With HSE06 with spin-orbit coupling, we obtain for TiBaSe3 [Cmc21] a computed E_gap of 0.12 eV. In experiments on TiBaSe3 (P31c), the band gap is 0.2 eV (lowest absorption edge in polarised infrared transmission). Calculations on La2NBr2F [Ibam] with DD-r2SCANH with spin-orbit coupling yield a computed E_gap of 4.52 eV. With HSE06, we obtain for NaMgF3 [Pm-3m] a computed E_gap of 8.41 eV. With r2SCAN+rVV10, we obtain for HfScI6 [R3] a computed E_gap of 0.00 eV. With r²SCAN, we obtain for AlGaPt [P4/nmm] a computed E_gap of 0.00 eV. With HSE06, we obtain for NaCs2SbCl6 double perovskite [Fm-3m] a computed E_gap of 3.88 eV. With HSE06, we obtain for Mg3OsH8 [C2] a computed E_gap of 4.98 eV. Calculations on Sn4AuRb3 [Imm2] with HSE06 yield a computed E_gap of 0.70 eV. With r2SCAN+rVV10, we obtain for SnNa2O3 [C2/m] a computed E_gap of 3.45 eV. In the lab, SnNa2O3 (C2/c) shows a band gap of 4.2 eV (powder, diffuse reflectance at room temperature). With G0W0 with spin-orbit coupling, we obtain for InNbF6 [R-3] a computed E_gap of 5.63 eV. With HSE06, we obtain for Na2Al2Sb2O7 [P-3m1] a computed E_gap of 4.32 eV. With r2SCAN+rVV10, we obtain for RbScS2 [R-3m] a computed E_gap of 2.07 eV. With r2SCAN+rVV10, we obtain for CdK4P2 [R-3m] a computed E_gap of 1.14 eV. With HSE06, we obtain for LiYbBi [Pnma] a computed E_gap of 0.40 eV. Calculations on Ni3InC [Pm-3m] with GGA-PBEsol yield a computed E_gap of 0.00 eV. Calculations on RbF3 [R-3m] with PBE0 yield a computed E_gap of 5.32 eV. Calculations on ZnZrB2O6 [R-3] with DD-r2SCANH with spin-orbit coupling yield a computed E_gap of 7.23 eV. With HSE06, we obtain for NaInO2 [R-3m] a computed E_gap of 3.60 eV. When NaInO2 (R-3m) is measured, the band gap is 3.85 eV (powder, diffuse reflectance). With HSE06, we obtain for Y2CI2 [R-3m] a computed E_gap of 1.17 eV. Calculations on Sn2SeBr2 [Pmn21] with r2SCAN+rVV10 yield a computed E_gap of 1.04 eV. With an optimally tuned hybrid with spin-orbit coupling, we obtain for chalcopyrite GaCuS2 a computed E_gap of 2.34 eV. In the lab, it shows a band gap of 2.4 eV (chalcopyrite, 300 K). Calculations on Pb2Li2Te3 [R-3m] with DD-r2SCANH with spin-orbit coupling yield a computed E_gap of 0.96 eV. With HSE06, we obtain for Zn2Ga2Te3Cl4 [P1] a computed E_gap of 3.41 eV. Calculations on Pd7Te4 [P-43m] with r²SCAN yield a computed E_gap of 0.00 eV. Calculations on RbCdSb [P213] with r²SCAN yield a computed E_gap of 0.94 eV. With GW (G0W0@r2SCAN), we obtain for TiPbO3 [R3m] (start: r²SCAN) a computed E_gap of 3.70 eV. Calculations on Sm2OSF2 [P63/m] with r²SCAN (remark: 4f levels left out) yield a computed E_gap of 3.41 eV. With r2SCAN+rVV10, we obtain for 1T-RhTe2 [P-3m1] a computed E_gap of 0.00 eV. As measured, RhTe2 (pyrite type, Pa-3) has a band gap of 0 eV (a metal, no gap). With HSE06, we obtain for HgCuSeCl [Pmc21] a computed E_gap of 1.83 eV. Calculations on BiBr3 [Cmcm] with HSE06 yield a computed E_gap of 2.01 eV. Calculations on IrMg3H4 [C2/m] with r²SCAN yield a computed E_gap of 0.00 eV. With r²SCAN, we obtain for YLa3Si4 [Amm2] a computed E_gap of 0.00 eV.